{"formula": "Pt3TeS2Se3", "sg": "Cm", "case": "sheet, 1 layer", "xc": "r²SCAN+D3(BJ)", "formation energy per atom [eV/atom]": -0.34}
{"formula": "MoAl4", "sg": "Cm, monoclinic", "case": "Zn_{Al} defect (site 1 of 7), substitution level 1/24", "xc": "hybrid DFT (HSE06)", "substitutional energy [eV]": 1.11}
{"formula": "ScIrCoGa(110) surface", "sg": "F-43m, cubic", "case": "film thickness 12.9 Å", "xc": "hybrid DFT (HSE06)", "remark": "doubtful: it includes the strain energy of another functional's geometry", "surface formation energy [J/m^2]": 2.12}
{"formula": "MnBSi(010) surface", "sg": "P2_1/m, monoclinic", "case": "film thickness 5.7 Å", "xc": "mBEEF", "remark": "doubtful: it includes the strain energy of another functional's geometry", "surface formation energy [J/m^2]": 2.17}
{"formula": "hexagonal YH3O3(0001) surface", "case": "film thickness 7.0 Å", "xc": "vdW-DF3-opt1", "remark": "doubtful: it includes the strain energy of another functional's geometry", "surface formation energy [J/m^2]": 0.81}
{"formula": "Mg2Ag2In", "sg": "P4/mbm, tetragonal", "case": "Ga_{In} defect, substitution level 1/6", "xc": "DFT (r2SCAN)", "substitutional energy [eV]": 0.38}
{"formula": "Cs3Ag3As2", "sg": "R-3m, rhombohedral", "xc": "DFT (r2SCAN)", "harmonic average of the effective mass of holes over crystal directions [m0]": 1.022, "G_H [GPa]": 7.80, "Hill Young's modulus E_H [GPa]": 20.85, "elastic stiffness coefficient c11 [GPa]": 32.33, "elastic stiffness coefficient c12 [GPa]": 11.71, "elastic stiffness coefficient c13 [GPa]": 16.50}
{"formula": "Ni4Al", "case": "(001) surface slab, roughly 7 Å in thickness, outermost Al sites occupied by Mo", "xc": "DFT (r2SCAN)", "workfunction [eV]": 4.85}
{"formula": "CaAuIn", "sg": "Pnma, orthorhombic", "xc": "DFT (PBEsol)", "average DOS within approximately ±0.4 eV of the Fermi level [states/eV per atom]": 0.456}
{"formula": "CeCoGe3", "sg": "I4mm, tetragonal", "xc": "DFT (PBEsol)", "calculated bandgap energy [eV]": 0.00, "experiment": "band gap 0 eV (BaNiSn3 type, a metal, no gap)"}
{"formula": "TaMo", "case": "(001) surface slab, ~11 Å thick ({110} of the parent cubic lattice), outermost Ta replaced by Ti", "xc": "hybrid DFT (HSE06)", "workfunction [eV]": 4.60}
{"formula": "CdO(0001) surface", "sg": "P6_3/m, hexagonal", "case": "film thickness 7.4 Å", "xc": "vdW-DF2", "calculated bandgap energy [eV]": 0.86, "experiment": "bulk CdO (rock-salt, Fm-3m): band gap 0.8 eV (298 K, indirect)"}
{"formula": "ordered In0.5Ga0.5Bi(110) surface", "sg": "I-42d, tetragonal", "case": "film thickness 6.9 Å", "xc": "DFT (PBEsol)", "workfunction [eV]": 4.30}
{"formula": "Pd2Au3Cu", "sg": "C2/m, monoclinic", "case": "Au_{Pd}^{×} defect (site 3 of 3), 36-atom supercell, referenced to the pure elements", "xc": "DFT (PBEsol)", "E_f [eV]": 0.10}
{"formula": "Ba2Sr3Pd(100) surface", "sg": "Immm, orthorhombic", "case": "film thickness 8.8 Å", "xc": "HSEsol", "remark": "doubtful: it includes the strain energy of another functional's geometry", "surface formation energy [J/m^2]": 0.46}
{"formula": "Ti2AlC MAX phase", "case": "Rh_{Ti} defect, substitution level 1/16", "xc": "hybrid DFT (HSE06)", "average DOS within approximately ±0.4 eV of the Fermi level [states/eV per atom]": 0.342}
{"formula": "Ti3CoNi3Zn", "sg": "Cm, monoclinic", "xc": "MACE-MPA-0 (machine-learned potential)", "energy of mixing ΔE_mix (reference states: Ti3Co4Zn and Ti3Ni4Zn, both in space group R-3m) [meV per atom]": -4.658}
{"formula": "BaLa2O2", "sg": "I4/mmm", "xc": "DFT (PBEsol)", "mean atomic volume [Å3/atom]": 33.0}
{"formula": "CsAgPSe3", "sg": "P21/c", "xc": "DFT (PBEsol)", "calculated largest energy gap near the Fermi level [eV]": 1.338, "calculated energy of the lowest unoccupied state relative to the highest occupied state [eV]": 1.338, "experiment": "band gap 2.55 eV (powder, 295 K, diffuse reflectance)"}
{"formula": "ZrSnS4", "sg": "Pmn2_1, orthorhombic", "case": "freestanding sheet, layer count 1", "xc": "r²SCAN+SOC", "VBM depth below vacuum [eV]": 6.89}
{"formula": "Ta3NbV", "sg": "C2/m, monoclinic", "case": "W_{Ta} defect (next to 2 Nb, 8 Ta and 4 V), 16.7% W doping", "xc": "DFT (r2SCAN)", "average DOS within approximately ±0.4 eV of the Fermi level [states/eV per atom]": 1.255}
{"formula": "Au9CuIn2", "sg": "P4/mmm", "case": "neutral In vacancy, 24-atom cell", "xc": "hybrid DFT (HSE06)", "average DOS within approximately ±0.4 eV of the Fermi level [states/eV per atom]": 0.245}
{"formula": "La4InGa2(10-11) surface", "sg": "R-3m, rhombohedral", "case": "film thickness 8.9 Å", "xc": "mBEEF", "average DOS within approximately ±0.2 eV of the Fermi level [states/eV per atom]": 0.740}
{"formula": "antiferrodistortive SrTiO3", "xc": "mBEEF", "mean atomic volume [Å3/atom]": 12.0, "experiment": "volume 11.84 Å³/atom (diffraction)"}
{"formula": "La4N2O", "sg": "R-3m, rhombohedral", "xc": "hybrid DFT (HSE06)", "calculated bandgap energy [eV]": 0.00}
{"formula": "Sc3Ge4", "sg": "Cmcm, orthorhombic", "case": "V_{Sc}^{×} defect (7-fold site), scandium-rich, 42 atoms/cell", "xc": "DFT (PBEsol)", "E_f [eV]": 3.36}
{"formula": "brannerite UTi2O6", "xc": "optPBE-vdW", "maximum site-projected spin moment [μ_B]": 1.669}
{"formula": "Cs2SrMnBr6", "sg": "P-3m1, trigonal", "xc": "WC", "remark": "doubtful: it includes the strain energy of another functional's geometry", "formation energy per atom [eV/atom]": -1.86}
{"formula": "half-Heusler NaCdAs", "xc": "SCAN+rVV10", "remark": "doubtful: it includes the strain energy of another functional's geometry", "formation energy per atom [eV/atom]": -0.42}
{"formula": "AgAl", "sg": "I4mm, tetragonal", "case": "V_{Ag}^{×} defect (site 4 of 4), aluminum-rich, 24 atoms/cell", "xc": "DFT (r2SCAN)", "E_f [eV]": 0.69}
{"formula": "LaInPo2", "sg": "Amm2, orthorhombic", "case": "Cu_{i}^{×} defect, 24-atom supercell, referenced to the pure elements", "xc": "DFT (r2SCAN)", "E_f [eV]": 1.22}
{"formula": "Fe6CoNi5Pt2", "sg": "Amm2, orthorhombic", "xc": "DFT (PBEsol)", "remark": "doubtful: the cell and its end members may not have kept one structure", "energy of mixing ΔE_mix (reference states: Fe3Co3Pt and Fe3Ni3Pt, both in space group I4mm) [meV per atom]": 12.98}